Formula, Space group, Functional, Remark, E_form [eV atom⁻¹], observed
Ca2NbSnO6, Pmm2, WC, doubtful: it includes the strain energy of another functional's geometry, -2.5, -
Zn4S2SeTe, R3m, PET-OMAD-S (machine-learned potential), -, -0.6, -
GeTe, F-43m, rev-vdW-DF2, -, 0.2, GeTe (R3m): formation enthalpy = -32.64 kJ/mol (298 K)
LuYTa2O8, P2, DFT (PBE), -, -3.4, -
ScInGeSiO7, P1, DFT-LDA, -, -2.7, -
LiCuO, I4/mmm, DFT (PBE), -, -1.2, "formation enthalpy = -391.1 kJ/mol (powder, 298 K, HCl solution calorimetry at room temperature)"
Fe2Co3Ni3, Pmmm, WC, doubtful: it includes the strain energy of another functional's geometry, -0.1, -
La12Ni6Pb, Im-3, DFT (PBE), -, -0.3, -